Computed values

1. CsInCl2 in Cmcm, on the lattice of CsNaCl2: GGA-PBEsol calculated smallest direct gap 1.030 eV
2. SnZnO2 in P4mm: r²SCAN+D3(BJ) calculated smallest direct gap 2.050 eV
3. MoTe2, 2D form, biaxially strained in plane by -1%: HSE calculated smallest direct gap 1.855 eV
4. LiAuTe in Fddd: PBE+D3(BJ) calculated smallest direct gap 1.487 eV
5. Cu2InAlSe4 in P-3m1: LDA+U calculated smallest direct gap 0.804 eV
6. ordered Hf0.5Zr0.5Se2 in C2/m: PBE0@PBE (remark: doubtful: the step to a band edge, which was taken from another method's bands, may not hold here) calculated smallest direct gap 1.531 eV
7. Ca3ZnF8 in Cmmm: GGA-PBE calculated smallest direct gap 5.152 eV
8. HgPtF6 in R-3m: PBE0@PBE calculated smallest direct gap 4.326 eV
9. Ba2ZrSnO6 in P4/mmm: HSE06@PBE calculated smallest direct gap 5.434 eV; vs lab value: BaZr0.5Sn0.5O3 (alloy, Pm-3m): band gap 4.2 eV (UV-vis diffuse reflectance at room temperature)
10. SnZnS2 in P-6m2: HSE06@PBE calculated smallest direct gap 2.215 eV
11. Hf2ZrSiO8 in Pmm2, at the lattice parameters of Hf2ZrTiO8: GW (G0W0 from PBE) calculated smallest direct gap 2.634 eV
12. BaSr2Zr3O9 in P4/mmm: r²SCAN+rVV10 calculated smallest direct gap 4.115 eV
13. SrPbO2 in R-3m, under 4 GPa: AM05 calculated smallest direct gap 1.604 eV
14. cubic BaZrO3: GW (G0W0 from PBEsol) calculated smallest direct gap 4.998 eV; vs lab value: smallest direct gap 4.86 eV (cubic perovskite, UV-visible transmittance)
15. antifluorite Mg2Ge in Fm-3m: r²SCAN+D3(BJ) calculated smallest direct gap 1.802 eV; vs lab value: smallest direct gap 1.64 eV
16. PbSrHf2O6 in Fm-3m: PBEsol0 calculated smallest direct gap 5.320 eV
17. ordered Sr0.5Ca0.5SnO3 in Fm-3m, under 7.5 GPa: GGA-PBE calculated smallest direct gap 1.977 eV
18. ordered GaSe0.25S0.75 in P3m1, (0001)-plane biaxial strain: +1.5%: GGA-PBE calculated smallest direct gap 0.986 eV
19. zincblende Si0.5Ge0.5: GFN1-xTB (tight binding) calculated smallest direct gap 1.857 eV
20. GeC in P6_3/mmc, under 0.5 GPa: PBE0 calculated smallest direct gap 1.781 eV
21. ordered Sn0.25Si0.75 in P-4m2, (001)-plane biaxial strain: -1.5%: GGA-PBE (remark: doubtful: the gap is so narrow that the bands may be crossed or inverted) calculated smallest direct gap 0.544 eV
22. ordered W0.25Mo0.75O3 in Pm, [100], [001] shear strain component = +5.4%: rev-vdW-DF2 calculated smallest direct gap 2.326 eV
23. ordered Cd0.25Hg0.75Br2 in P-42m, (001)-plane biaxial strain: +1%: PBE+D3(BJ) calculated smallest direct gap 1.468 eV
24. Ti3SnO8 in C2/m: r²SCAN calculated smallest direct gap 2.134 eV
25. ordered In0.5Al0.5P0.5As0.5 in Pmm2, uniaxial [001] strain of +0.5%: GLLB-SC calculated smallest direct gap 2.083 eV
26. K4SiCO6 in C2, under 8 GPa: HSEsol calculated smallest direct gap 4.785 eV
27. ordered Ge0.25Si0.75O2 in Immm, [010], [100] shear strain component = +6.75%: GW (G0W0 from PBE) calculated smallest direct gap 6.525 eV
28. B2AlSb3 in Imm2: HSE06@PBE calculated smallest direct gap 1.082 eV
29. MgO: B3LYP calculated smallest direct gap 6.663 eV; vs lab value: band gap 7.83 eV
30. MgCdZnO3 in P3m1, +4.5% uniaxial strain along [0001], other dimensions held: revPBE+D3 calculated smallest direct gap 0.513 eV
31. Mo2SeTe3, sheet, +1% uniaxial strain along a shortest lattice vector: GGA-PBE calculated smallest direct gap 1.115 eV
32. Si2C3 in I-4m2, [110], [001] shear strain component = +3.6%: r²SCAN+D3(BJ) calculated smallest direct gap 1.890 eV